{"compound": "Ti2SnS6", "space_group": "P-3m1", "method": "B3LYP", "theoretical lowest direct band-gap energy E_dir [eV]": 1.626}
{"compound": "hydrogen fluoride", "space_group": "Fm-3m", "system": "at 1.5 GPa", "method": "HSE12", "theoretical lowest direct band-gap energy E_dir [eV]": 5.745, "median optical transition energy E_med [eV]": 11.11}
{"compound": "YSc4InN6", "space_group": "P2/m", "system": "on the lattice of YSc4GaN6", "method": "HSE06", "theoretical lowest direct band-gap energy E_dir [eV]": 1.511}
{"compound": "In2Ga3As5", "space_group": "Imm2", "method": "evGW0@r2SCAN", "theoretical lowest direct band-gap energy E_dir [eV]": 0.887, "measured": "Ga0.6In0.4As (alloy, F-43m): band gap 0.9 eV (polycrystal, direct, n-type, extrapolated to 0 K, optical absorption)"}
{"compound": "germanium(IV) oxide", "space_group": "C2/m", "system": "+0.5% uniaxial strain along [001]", "method": "vdW-DF2", "theoretical lowest direct band-gap energy E_dir [eV]": 3.407, "measured": "unstrained GeO2 (rutile, P42/mnm): band gap 4.68 eV (10 K, optical absorption)"}
{"compound": "B5AlN4As2", "space_group": "R3", "method": "HSE06", "theoretical lowest direct band-gap energy E_dir [eV]": 2.963, "median optical transition energy E_med [eV]": 7.891}
{"compound": "GeH3BCl5NSi", "space_group": "P2_1/m", "system": "at 1 GPa", "method": "HSE06+D3", "theoretical lowest direct band-gap energy E_dir [eV]": 6.454}
{"compound": "post-perovskite magnesium metasilicate", "system": "-2% biaxial strain in the (001) plane", "method": "HSE06", "theoretical lowest direct band-gap energy E_dir [eV]": 7.513, "median optical transition energy E_med [eV]": 16.16, "E_strained − E_unstrained [meV atom⁻¹]": 11.97, "mean in-plane stress (negative in compression) [GPa]": -11.91, "measured": "unstrained MgSiO3 (enstatite, Pbca): band gap 8.8 eV (300 K, normal-incidence specular reflectance)"}
{"compound": "HgAsP", "space_group": "R3m", "method": "PBEsol", "remark": "doubtful: the gap is so narrow that the bands may be crossed or inverted", "theoretical lowest direct band-gap energy E_dir [eV]": 1.144}
{"compound": "Al4Se4TeS", "space_group": "Pmm2", "system": "+3% biaxial strain in the (100) plane, other dimensions held", "method": "GW (G₀W₀@r2SCAN)", "theoretical lowest direct band-gap energy E_dir [eV]": 3.859}
{"compound": "Zn5HgS6", "space_group": "P1", "method": "HSE06", "theoretical lowest direct band-gap energy E_dir [eV]": 2.449, "median optical transition energy E_med [eV]": 6.231}
{"compound": "Zn3InAlSe6", "space_group": "R3", "system": "+3% biaxial strain in the (0001) plane, other dimensions held", "method": "HSE06", "theoretical lowest direct band-gap energy E_dir [eV]": 2.121, "median optical transition energy E_med [eV]": 6.306, "E_strained − E_unstrained [meV atom⁻¹]": 12.34, "mean in-plane stress (negative in compression) [GPa]": 2.612}
{"compound": "AgPbSeF", "space_group": "P4/nmm", "system": "+2% biaxial strain in the (001) plane", "method": "HSE06", "theoretical lowest direct band-gap energy E_dir [eV]": 2.363, "E_strained − E_unstrained [meV atom⁻¹]": 3.791, "mean in-plane stress (negative in compression) [GPa]": 1.558}
{"compound": "BiSbOTe2", "space_group": "Cmc2_1", "method": "HSE06", "theoretical lowest direct band-gap energy E_dir [eV]": 0.780}
{"compound": "Cd2Pb2Se3Te", "space_group": "P3m1", "method": "TASK", "theoretical lowest direct band-gap energy E_dir [eV]": 1.793}
{"compound": "Rb5AgO2Te", "space_group": "P4/mmm", "method": "GW (G₀W₀@HSE06)", "theoretical lowest direct band-gap energy E_dir [eV]": 2.965}